{"compound": "rhombohedral CaSnO3", "space_group": "R-3", "system": "6 GPa", "lab value": "CaSnO3 (R-3) at ambient pressure: volume 13.29 Å³/atom (diffraction)", "method": "PBEsol", "cell volume per atom [Å3/atom]": 12.8}
{"compound": "PdNi", "space_group": "P-6m2", "system": "+2.25% biaxial strain in the (10-10) plane", "method": "MEAM (force field)", "cell volume per atom [Å3/atom]": 13.5}
{"compound": "monoclinic CuCl2", "space_group": "P2_1/c", "lab value": "CuCl2 (C2/m): volume 21.92 Å³/atom (diffraction)", "method": "LDA", "remark": "doubtful: it relaxed to a cell whose proportions differ from the given one's by over 8%", "cell volume per atom [Å3/atom]": 18.0}
{"compound": "monoclinic RbLiF2", "space_group": "C2/c", "system": "uniaxial strain ε = +0.8% along [100]", "lab value": "unstrained RbLiF2 (C2/c): volume 15.92 Å³/atom (diffraction)", "method": "PBEsol", "cell volume per atom [Å3/atom]": 15.6}
{"compound": "tetragonal MoNbN2", "space_group": "I4_1/amd", "method": "MACE-MPA-0 (machine-learned potential)", "cell volume per atom [Å3/atom]": 10.8}
{"compound": "rhombohedral Ga6AlP3As4", "space_group": "R3m", "method": "GFN1-xTB (tight binding)", "cell volume per atom [Å3/atom]": 23.0}
{"compound": "cubic CuCd", "space_group": "Pm-3m", "system": "+0.5% (001) biaxial strain", "method": "PET-OMat-S (machine-learned potential)", "cell volume per atom [Å3/atom]": 16.3}
{"compound": "monoclinic Cr3Se4", "system": "uniaxial strain ε = +2% along [010]", "method": "LDA", "cell volume per atom [Å3/atom]": 18.2}
{"compound": "LiAg2Al", "space_group": "P4/mmm", "system": "+1% biaxial strain in the (001) plane", "lab value": "unstrained LiAg2Al (Fm-3m): volume 15.74 Å³/atom (diffraction)", "method": "PBE", "cell volume per atom [Å3/atom]": 16.2}
{"compound": "cubic BN", "space_group": "F-43m", "lab value": "volume 5.91 Å³/atom (diffraction)", "method": "LDA", "cell volume per atom [Å3/atom]": 5.7}
{"compound": "orthorhombic Pb2AsTaO6", "space_group": "Amm2", "method": "MACE-MPA-0 (machine-learned potential)", "cell volume per atom [Å3/atom]": 15.6}
{"compound": "orthorhombic YIn4N5", "space_group": "Immm", "method": "PBE", "cell volume per atom [Å3/atom]": 13.4}